First-principles data

When tetragonal Bi₂Pd (I4/mmm) is calculated with LAK, the ΔEf is -0.03 eV/atom.
We ran DFT (PBEsol) on Y4SbP2Se (P2/m) (on the lattice of Y4AsP2Se) and found that its density of states within about 0.2 eV of the Fermi energy is 0.235 states/eV per atom.
When MgHfPtZn (F-43m) is calculated with optB86b-vdW, the ΔEf is -0.65 eV/atom.
We ran r²SCAN+D3(BJ)-ATM on InGaAl4P2As4 (Cm) (+3% biaxial strain in the (100) plane) and found that its calculated minimum direct band gap is 1.584 eV.
When LaGaZn (C2/m) (on the lattice of LaGaAl) is calculated with HSE06 hybrid DFT, the calculated band-gap energy is 0.00 eV.
We ran r²SCAN+D3(BJ) on trigonal CsTiO₆I (P312) (under biaxial strain of -3% in the (0001) plane) (remark: without LO-TO splitting) and found that its top zone-centre optical mode is 725 1/cm.
We ran DFT (PBEsol) on cubic Mg₂GeO₄ (Fd-3m) (-1.5% uniaxial deformation along [001]) (remark: without LO-TO splitting) and found that its top zone-centre optical mode is 751 1/cm. As measured, unstrained Mg2GeO4 (Fd-3m) has a highest zone-centre phonon of 777 cm⁻¹ (powder, Raman).
When monoclinic Hg₄S₂SeTe (C2/m) is calculated with PET-OMat-S (machine-learned potential), the K0 is 51 GPa.
When rhombohedral ordered AlSb₀.₇₅As₀.₂₅ (R-3m) (at 4.5 gigapascals) is calculated with r²SCAN+SOC, the calculated band-gap energy is 0.00 eV.
When rhombohedral LiPbSeI (R3m) is calculated with PBE0, the calculated band-gap energy is 2.81 eV.
When SrCa2NAs (P4/mmm) is calculated with r2SCAN meta-GGA, the directional harmonic mean hole mass ⟨1/mh*⟩⁻¹ is 0.237 m₀.
When L12 Pt₃In is calculated with HISS+SOC (remark: without LO-TO splitting), the top zone-centre optical mode is 191 1/cm.